In experiments on FeCo (Pm-3m), the volume is 11.66 Å³/atom (diffraction).
Q: What does r²SCAN give for α′-FeCo?
A: The atomic volume is 11.4 Å3/atom.

Q: What does Boltzmann equation in r²SCAN+rVV10 give for Sc2O2S (P63/mmc)?
A: The proportion of κ_L due to wave-like phonon tunnelling at 300 K (Boltzmann equation, r2SCAN) is 1.54 %, the r2SCAN Boltzmann-transport lattice thermal conductivity anisotropy (highest/lowest direction) at 300 K is 1.46, the lattice contribution to the thermal conductivity along the least conducting axis at 300 K, calculated by solving the BTE with the r²SCAN functional is 12.74 W/(m K), the average relative linewidth ⟨Γ/ω⟩ at 300 K from the r2SCAN phonon Boltzmann equation is 0.95 % and the average κ_L at 300 K (BTE, r2SCAN) is 16.64 W/(m K).

Q: What does r²SCAN give for BaMg₂F₆ (P4/mmm)?
A: The r2SCAN-BTE phonon thermal conductivity at 300 K, maximised over all directions is 4.52 W/(m K).

Q: What does r²SCANh give for ordered LiTa₀.₇₅Nb₀.₂₅O₃ (R3)?
A: The enthalpy of formation is -2.92 eV per atom.